Computed values

tetragonal ThS2 (thorium disulphide) (P4/nmm, #129) | GGA-PBEsol | mean atomic volume 22.0 A^3/atom; vs lab value: ThS2 (Pnma): volume = 22.29 Å³/atom (diffraction)